Simulation summary

In the lab, CoSb3 (Im-3) shows a band gap of 0.23 eV (skutterudite). Calculations on CoSb3 (space group Im-3, #204) (r²SCAN-relaxed geometry) with G₀W₀@r²SCAN, plus r²SCAN's shift by spin-orbit coupling yield a calculated direct band gap of 0.59 eV. Measurements on BaCrO3 (P63/mmc) find a Curie temperature of 192 K. Calculations on 6H-BaCrO3 (space group P63/mmc) with r2SCAN yield a Curie temp. of 147 K, a molecular-field ordering temperature of 295 K, a paramagnetic Curie temperature θp of -305 K and a width of the magnon spectrum of 173 meV. With r²SCAN with HSE06 band edges, we obtain for La on the Ca site (La_Ca) in V2Ca2O7 (space group C2/m, #12) (optimal growth conditions for forming the defect) (remark: further charges may be stable) a formation energy at the VBM for charge state 0 of 0.73 eV. Calculations on Zn4Rh5Fe (space group P4/mmm, #123) with r²SCAN+SOC yield a MAE/V of -0.15 MJ/m³ and an E_MCA of -0.13 meV per magnetic atom. With r²SCAN+SOC, we obtain for Fe3Sc2Ge (space group P63/mmc, #194) an orbital moment μL of Fe for spins parallel to the c axis of 0.049 μ_B and an orbital contribution to the Fe magnetic moment with spins oriented along the a axis of 0.045 μ_B. With r2SCAN, we obtain for Sc4CN (space group C2/m, #12) an E_above_hull of 7 meV/atom, an E_coh per atom of 5.77 eV/atom, a D(EF) of 0.47 per eV per atom, a bare linear specific-heat coefficient γb of 6.72 mJ/(mol K²) and a D_calc of 3.41 g/cm^3. With r²SCAN+SOC, we obtain for Ga2CuRh4Ni (space group P4/mmm, #123) a MAE/V of -0.28 MJ/m³ and an E_MCA of -0.18 meV per magnetic atom. With r2SCAN, we obtain for amorphous W70Ti30 (remark: a learned potential made the glass) a modulus of elasticity of 151.209 GPa.